[DFT-PBE] PbSnSbBi [R3m]: lattice constant a = 4.911 Å, lattice constant c = 19.95 Å, density = 7.850 g/cm³, mean distance to the nearest neighbour = 3.216 Å
[DFT-r2SCAN] GaIn₅N₆ [P6̄m2]: volume = 14 Å³ per atom
[GFN1-xTB (tight binding)] SiGe [R-3m]: shear modulus (Hill average) = 40.03 GPa, Young's modulus (Hill average) = 102.6 GPa, elastic constant C11 = 136.9 GPa, elastic constant C12 = 53.15 GPa, elastic constant C13 = 44.70 GPa, elastic constant C33 = 143.9 GPa
[DFT-PBE] Ge₂Sn₃SiN₈ [Pm], +1.5% biaxial strain in the (100) plane, other dimensions held: electron effective mass = 0.16 electron masses
[r²SCANh+D4] Ag₂GaAlS₄ [I4̄], +0.8% biaxial strain in the (001) plane: calculated smallest direct gap = 2.645 eV
[rev-vdW-DF2] TaWS₃Te [P3m1]: lattice constant a = 3.336 Å, lattice constant c = 12.60 Å, density = 8.047 g/cm³, mean distance to the nearest neighbour = 2.502 Å
[PW91] TaVO₅ [I4mm]: calculated band gap = 0.2 eV
[rVV10] Pb₂SnI₆ [P3̄m1], -1.5% biaxial strain in the (0001) plane: strain normal to the (0001) plane = 1.613 %
[PBE+D3(BJ)] MgInTe₂I [P2/m], on the lattice of MgInSe2I: density of states within about 0.2 eV of the Fermi level = 0.187 states/eV per atom
[DFT (LDA)] Ni3Fe [R-3m]: magnetic moment = 1.1 μB per atom; vs observed: Ni3Fe (Cu3Au type, Pm-3m): saturation moment per atom 1.2 μB (0 K, ordered state)
[PW91] B1 silver bromide, +0.5% biaxial strain in the (111) plane (remark: without LO-TO splitting): highest zone-center phonon = 71 cm⁻¹; vs observed: unstrained AgBr (Fm-3m): highest zone-centre phonon 79 cm⁻¹ (290 K, far-infrared reflection)
[DFT-PBEsol] HfSn₃O₈ [C222], on the lattice of HfTi3O8: electron effective mass = 0.36 electron masses
[PET-OMat-S (machine-learned potential)] Pt4AgZnIn2 [P4/mmm]: lowest optical phonon at the zone centre (negative if imaginary) = 60.66 cm⁻¹
[MACE-MPA-0+D3(BJ) (machine-learned potential)] Zr₅SiN₈ [R3̄m], at 10 GPa: volume = 12 Å³ per atom
[rigid-ion Morse (force field)] BaTiSi₃O₉ [P6̄c2], +1% biaxial strain in the (10-10) plane, other dimensions held: energy relative to the unstrained cell = 2.320 meV/atom, mean in-plane stress, positive in tension = 2.634 GPa
[optB88-vdW] ZnSn₃O₄ [P4mm], at 3 GPa: volume = 17 Å³ per atom